Simulation summary

Ti₅Ge₃ [P6₃/mcm] / rev-vdW-DF2 / net magnetization: 0.0 μ_B/atom
ZnY₂BaO₅ [Pnma] / BLYP / atomic volume: 15 Å^3/atom; vs lab value: volume 13.81 Å³/atom (diffraction)
Rh2O3 [R-3c] / rev-vdW-DF2 / a: 5.159 Å / c lattice constant: 13.880 Å; vs lab value: a = 5.13, c = 13.85 Å (powder)
ScAlO3 perovskite [Pnma] / optB88-vdW / shear modulus of a randomly oriented polycrystal: 122 GPa / isotropic modulus of elasticity E: 309 GPa / ν (polycrystalline): 0.261 / elastic stiffness constant C11: 435 GPa / elastic stiffness constant C12: 151 GPa / elastic stiffness constant C13: 132 GPa; vs lab value: shear modulus 140 GPa (perovskite, isotropic aggregate value)